Simulation summary

Task: estimate the r²SCAN result for a (001)-oriented monoclinic Ca12Al8Sb15As surface [Pm].
Answer: γ_surf 0.51 J m-2

Q: What does r2SCAN+rVV10 give for monoclinic Sc2Ti5Ge2N10 [P2/m]?
A: The mass density is 5.16 g/cm^3, the energy relative to competing phases is 30 meV per atom, the cohesive energy E_c is 6.27 eV per atom and the density of states at the Fermi level is 0.25 per eV per atom.

Q: What does Boltzmann equation in PET-MAD, on a structure that the potential relaxed and DFT didn't give for tetragonal SrBeAsH [P4/nmm] (temperature: 300, grain: 50)?
A: The off-diagonal share of the lattice thermal conductivity at 300 K in an MLIP-based BTE calculation is 1.02 %, the MLIP-BTE ratio of four-phonon to total scattering for heat-conducting modes at T = 300 K is 15.8 %, the phonon mean free path at 50% cumulative lattice thermal conductivity at 300 K (BTE, machine-learning potential) is 25.2 nm, the κ_ph(300 K) along a from Boltzmann transport with a machine-learned force field is 14.78 W/(m K), the b-axis lattice thermal conductivity at 300 K (machine-learned interatomic potential, phonon BTE) is 14.78 W/(m K) and the c-axis κ_lat at 300 K from Boltzmann transport with a machine-learned force field is 5.78 W/(m K).

Q: What does r²SCAN give for monoclinic iron(II) oxide (FeO) [C2/m]?
A: The mean atomic volume is 11.1 Å³ per atom.
In experiments on FeO (R-3m), the volume is 10.05 Å³/atom (10 K, diffraction).

Task: estimate the r2SCAN with the gap of HSE06, with independent particles result for β-PbO [Pbcm].
Answer: thin-film extinction coefficient (k) at λ = 248 nm 1.53 and n_film(248 nm) 2.77

Task: estimate the r²SCAN result for PbTh2O2 [I4/mmm].
Answer: mean atomic volume 21.1 Å³ per atom

Task: estimate the HSE result for monoclinic Ti4WO11 [C2/m].
Answer: formation energy per atom -2.91 eV per atom

Task: estimate the r²SCAN result for the (101) surface of Cu4Ge11Te13 [Cm].
Answer: γ_surf 0.24 J m-2

Task: estimate the Boltzmann equation in r2SCAN result for trigonal CdSnIrO6 [P312] (temperature: 300) (remark: without scattering by spins).
Answer: avg. lattice thermal conductivity (LTC) at 300 K with the r2SCAN meta-GGA 6.4 W/(m K), lowest principal lattice thermal conductivity at 300 K from the phonon Boltzmann equation with r2SCAN force constants 4.25 W/(m K) and lattice thermal conductivity anisotropy ratio κ_max/κ_min at 300 K (BTE, r2SCAN) 1.75

Q: What does r²SCAN give for a (0001)-oriented hexagonal SrNiH3 surface [P6_3/mmc] (spin polarisation off)?
A: The γ_surf is 0.83 J m-2.

Task: estimate the r2SCAN+U result for trigonal SrNi2F6 [P-31m].
Answer: incompressibility 79 GPa

Q: What does r2SCAN, from the optical spectrum give for CaNd3Te4 [I4/mmm]?
A: The free-carrier plasma frequency ω_p is 4.28 eV.

Task: estimate the r2SCAN, for the best-conducting or the mean polarisation result for eta-MgZn2 [P6_3/mmc] (remark: above a zero of ε1 at 0.69 eV that is too damped to count).
Answer: energy ħω_pl of the lowest plasma resonance (highest-conductivity or mean polarisation) 12.20 eV

Task: estimate the Boltzmann equation in r2SCAN result for tetragonal CdAl2SnSb4 [I-4] (temperature: 300).
Answer: isotropic average of the lattice thermal conductivity tensor at 300 K (Boltzmann transport, r2SCAN meta-GGA) 10.89 W/(m K), lowest principal lattice thermal conductivity at 300 K from the phonon Boltzmann equation with r2SCAN force constants 10.05 W/(m K), lattice thermal conductivity anisotropy ratio κ_max/κ_min at 300 K (BTE, r2SCAN) 1.13, mean phonon Γ/ω at 300 K (r2SCAN BTE) 0.69 % and off-diagonal fraction κ_OD/κ_L at 300 K (BTE, r2SCAN) 0.45 %

Q: What does r²SCAN give for orthorhombic lithium zinc bromide (Li2ZnBr4) [Pnma]?
A: The r2SCAN high-frequency relative permittivity is 2.97.

Task: estimate the r²SCAN result for tetragonal Ti3TaO8 [P-4m2].
Answer: spectral width of the transparent region above the lowest plasmon frequency 0.00 eV, width of the hyperbolic energy window 0.51 eV, chroma in the L*a*b* color space 8, perceptual lightness L* 39, CIELAB red–green component 0.00 and b* color value (+ yellow, − blue) -8

Task: estimate the r²SCAN result for NaAu3Hf2O6 [C2/m].
Answer: mass density 10.10 g/cm^3, energy relative to competing phases 81 meV per atom and cohesive energy E_c 5.55 eV per atom

Task: estimate the Boltzmann equation in PET-MAD, on a structure that the potential relaxed and DFT didn't result for Rb3CuO3 [P21/c] (temperature: 300).
Answer: isotropic average of the lattice thermal conductivity κ_l at 300 K from MLP-based BTE calculations 0.66 W/(m K), MLIP-BTE lattice thermal conductivity κ_L in the best-conducting direction at 300 K 0.78 W/(m K), LTC in the most thermally resistive direction at 300 K from the phonon Boltzmann equation with MLIP force constants 0.47 W/(m K), max-to-min anisotropy ratio of the phonon thermal conductivity at 300 K from BTE calculations with a machine-learned force field 1.67, MLIP-BTE average κ_lat at 300 K with no isotope scattering 0.66 W/(m K) and average phonon broadening relative to mode frequency at 300 K from the BTE with a machine-learning force field 6.10 %

Q: What does AMSET without the carriers' screening of phonons (r2SCAN's bands fitted to HSE06's, with spin-orbit coupling) give for tetragonal AgThNTe [P4/nmm] (temperature: 600, bands: hse06, carriers: holes, doping: 19)?
A: The AMSET hole drift mobility at T = 600 K is 37 cm2/V·s, the μ_h (AMSET, 600 K, second-best axis) is 45 cm2/V·s, the relative contribution of polar optical phonons to hole scattering in the pure crystal at 600 K is 99 %, the Fröhlich scattering rate for holes in the pristine material at 600 K is 135.8 per ps, the AMSET-calculated mobility at 600 K for a hole concentration of 10¹⁹ cm⁻³ is 31 cm2/V·s and the AMSET electrical conductivity at 600 K for a hole concentration of 10¹⁹ cm⁻³ is 50 S/cm.

Task: estimate the r2SCAN+rVV10 result for orthorhombic Hg2GeSe4 [Fddd].
Answer: net spin moment 0.00 μ_B/atom

Task: estimate the r²SCAN result for tetragonal TiW6Re3 [P4/nmm].
Answer: incompressibility 320 GPa

Task: estimate the r2SCAN+rVV10 result for trigonal MgIr2Ga2 [P-3m1].
Answer: mean atomic volume 16.1 Å³ per atom

Q: What does r²SCAN give for cubic La3In2Ga3O12 [Ia-3d]?
A: The net spin moment is 0.00 μ_B/atom.

Q: What does HSE give for monoclinic ScAl7N8 [Cm]?
A: The mean atomic volume is 10.8 Å³ per atom.

Task: estimate the r²SCAN result for trigonal CaMgZn4Al4Ge4 [P3m1].
Answer: plasma energy ħω_p (r2SCAN) 3.34 eV, line resistivity at 8 nm linewidth and 300 K (square cross-section, r2SCAN) 33.5 μΩ·cm, phonon-limited resistivity at 77 K from the Ziman formula (r2SCAN) 3.83 μΩ·cm, electron transport lifetime τ_tr at 300 K (Drude model, r2SCAN) 20.2 fs, r2SCAN relative temperature coefficient of the electron-phonon resistivity, d(ln ρ)/dT, at 300 K 0.359 % per K and electrical resistivity anisotropy ratio (max/min) 91.60

Q: What does r2SCAN+U give for Li2Ni3TiO8 [P212121] (remark: the magnetic order is undecided)?
A: The maximum atomic magnetic moment μ_max is 0.96 Bohr magnetons, the net magnetization is 0.17 T and the energy change from FM to the most stable non-FM ordering is 1 meV per magnetic atom.

Task: estimate the r2SCAN+rVV10 result for orthorhombic GeAs2S [Pmn2_1].
Answer: shear modulus 22 GPa and Young's modulus 53 GPa

Task: estimate the r²SCAN result for W3MoRe2C6 [P-6].
Answer: formation energy per atom -0.10 eV per atom

Q: What does r2SCANh give for tetragonal CdZnSi2P4 [I-4]?
A: The high-frequency dielectric constant is 9.04, the lowest optical phonon frequency at Γ is 87 cm⁻¹ and the highest optical phonon frequency for q → 0 including the nonanalytic term is 518 cm⁻¹.

Task: estimate the r2SCAN-L result for cubic RuBe4Al [F-43m].
Answer: mass density 4.79 g/cm^3

Task: estimate the HSE result for Li3UF6 [Cmcm].
Answer: theoretical smallest valence-to-conduction band separation at the same k-point 3.26 eV and mass density 5.79 g/cm^3

Task: estimate the r²SCAN result for the (100) facet of monoclinic Na2Hf3O6(O2) [P2_1/m].
Answer: ionization energy 4.97 eV